beta-AlGaO3 (C2/m), (100) surface, 17.7 Å film | DFT-PBE | EA 3.84 eV
Sb6Se2Te7 (#12), atomically thin sheet, 2 layers | r²SCAN+rVV10 | EA 4.40 eV
vacancy-ordered double perovskite Cs2TeCl6, (111) slab, 18.1 Å film | DFT-HSE06 | EA 3.10 eV
hexagonal diamond Si, (11-20) slab, 7.6 Å film, hydrogen-capped | LAK | EA 2.96 eV
In2GaAlO6 (#148), (11-20) slab, 5.3 Å film | HSE06@PBE | EA 4.53 eV
HfZrSe4 (#12), atomically thin sheet, 2 layers | HSE06@PBE | EA 4.78 eV
ε-GaTe, atomically thin sheet, 2 layers | HSE06@PBE (remark: doubtful) | EA 3.73 eV
SnBiSbS4, neutral Bi_Sb center in a sheet, 28-atom cell | DFT (LDA) (remark: doubtful) | EA 5.45 eV
rutile VO2, (001) slab, 4.2 Å film | DFT-r2SCAN | EA 5.04 eV
GaAs, thin film exposing the (110) face, about 8 Å thick, with N for the outermost As | DFT-PBEsol | EA 4.95 eV
Pb2O3 (#14), (010) slab, 11.5 Å film | DFT-r2SCAN | EA 4.16 eV
CaF2 (#225), (111) slab, 9.6 Å film | WC | EA 1.40 eV
InAl3N4 (#156), (11-20) slab, 4.8 Å film | DFT-PBEsol | EA 4.14 eV
CsBSe3 (#14), (001) slab, 12.2 Å film | HSE06@PBE | EA 2.58 eV
wurtzite GaN (P63mc), (10-10) surface, 5.6 Å film | revPBE | EA 3.52 eV [experimental value: electron affinity 4.06 eV ((10-10) face, scanning tunnelling spectroscopy in vacuum)]
Sn2S3Se, atomically thin sheet | DFT-HSE06 | EA 5.01 eV